compound	symmetry	system	method	result	lab value
Cs<sub>2</sub>InBiBr<sub>6</sub>	Fm-3m, No. 225	-	r2SCAN	volume 41 Å3/atom	-
D022 VPt<sub>3</sub>	-	FM state	PBEsol	net magnetization 0.1 μ_B/atom	VPt3 (I4/mmm): saturation moment per atom = 0.025 μB (4.2 K, high-field magnetization to 150 kOe)
Ag8In3	C2/m	+2.4% shear strain between [100] and [010]	BEEF-vdW	density of electronic states g(E) within roughly 0.4 eV on either side of the Fermi level 0.280 states/eV per atom	-
Pb<sub>2</sub>GeHgTe<sub>4</sub>	Cmmm, No. 65	-	r2SCAN	density of electronic states g(E) within roughly 0.2 eV on either side of the Fermi level 0.321 states/eV per atom	-
HfTa4CN4	R3m	-	r2SCAN	volume 11 Å3/atom	-
Mg<sub>3</sub>Cd<sub>5</sub>S<sub>8</sub>	R3m, No. 160	-	r2SCAN	hole eff. mass (directional harmonic avg.) 0.660 m₀	-
Ca<sub>2</sub>In	Cmcm, No. 63	pressure: 3 GPa	LDA	density of electronic states g(E) within roughly 0.2 eV on either side of the Fermi level 0.761 states/eV per atom	-
Co<sub>2</sub>PdAl<sub>4</sub>	Imm2, No. 44	-	HSE03	volume 13 Å3/atom	-
La<sub>2</sub>Cu<sub>2</sub>Au<sub>3</sub>	C2/m, No. 12	pressure: 3 GPa	LDA	volume 19 Å3/atom	-
Ag<sub>3</sub>Zn<sub>2</sub>F<sub>7</sub>	I4/mmm, No. 139	pressure: 8 GPa	r2SCAN	electron effective mass m* 0.43 m₀	-
WMo<sub>2</sub>Se<sub>4</sub>Te<sub>2</sub>	P-6m2, No. 187	-	HSE06+D3(BJ)	calculated bandgap energy 0.8 eV	-
Mn4Pt2ZnCu	C222	-	HSE06	density of electronic states g(E) within roughly 0.2 eV on either side of the Fermi level 0.238 states/eV per atom; spin polarisation near the Fermi level -3.47 %; maximum local spin moment 4.400 μB	-
Li<sub>2</sub>TiBr<sub>6</sub>	P-31m, No. 162	constrained to the Li<sub>2</sub>HfBr<sub>6</sub> lattice	rev-vdW-DF2	calculated bandgap energy 1.4 eV	-
YFe<sub>3</sub>B<sub>4</sub>O<sub>12</sub>	R32, No. 155	pressure: 16 GPa	PBEsol	maximum local spin moment 4.045 μB	-
LaNi2TaO6	R3	-	HSE06	volume 12 Å3/atom	-
HfNi<sub>2</sub>Si<sub>2</sub>	I4/mmm, No. 139	uniaxially strained by -1.5% along [100]	PET-OMat-S (machine-learned potential)	strain energy per atom 1.321 meV/atom; longitudinal stress in uniaxial tension (+) or compression (−) -2.075 GPa	-
A15 V<sub>3</sub>Ge	Pm-3n, No. 223	uniaxially strained by +1% along [110]	vdW-DF3-opt1	volume 13 Å3/atom	unstrained V3Ge (Pm-3n): volume = 13.69 Å³/atom (diffraction)
GaB2As3	P63mc	on the lattice of AlB2As3	HSE06	calculated minimum direct energy gap 0.963 eV	-
ZrPd<sub>8</sub>	I4/mmm, No. 139	-	MS-B86bl	volume 15 Å3/atom	-
Zr<sub>3</sub>O	R-3c, No. 167	uniaxially strained by +2.25% along [11-20]	r2SCAN	unit-cell parameter a 5.651 Å; lattice parameter c 15.50 Å; crystal density 6.630 g/cc; average nearest-neighbor distance ⟨d<sub>NN</sub>⟩ 2.264 Å; shortest O nearest-neighbour distance 2.251 Å; largest O–ligand distance in the first coordination shell 2.297 Å	unstrained Zr3O (R-3c): a = 5.63, c = 15.592 Å (diffraction)
CdCuZn<sub>2</sub>Se<sub>4</sub>	I-42m, No. 121	constrained to the MgCuZn<sub>2</sub>Se<sub>4</sub> lattice	TASK	calculated bandgap energy 0.0 eV	-
C<sub>10</sub>H<sub>2</sub>I<sub>2</sub>O<sub>2</sub>S<sub>2</sub>	P2<sub>1</sub>/c, No. 14	pressure: 6 GPa	optB88-vdW	calculated minimum direct energy gap 0.409 eV	-
Ba2RuHgO6	Fm-3m	-	MACE-MPA-0 (machine-learned potential)	G<sub>VRH</sub> 31.03 GPa; modulus of elasticity (Hill average) 84.73 GPa; single-crystal elastic constant C11 151.6 GPa; single-crystal elastic constant C12 81.21 GPa; single-crystal elastic constant C44 28.54 GPa; isotropic Poisson ratio (VRH) 0.365	-
Ti<sub>6</sub>InSn	Pmm2, No. 25	-	OFR2	density of electronic states g(E) within roughly 0.2 eV on either side of the Fermi level 1.008 states/eV per atom	-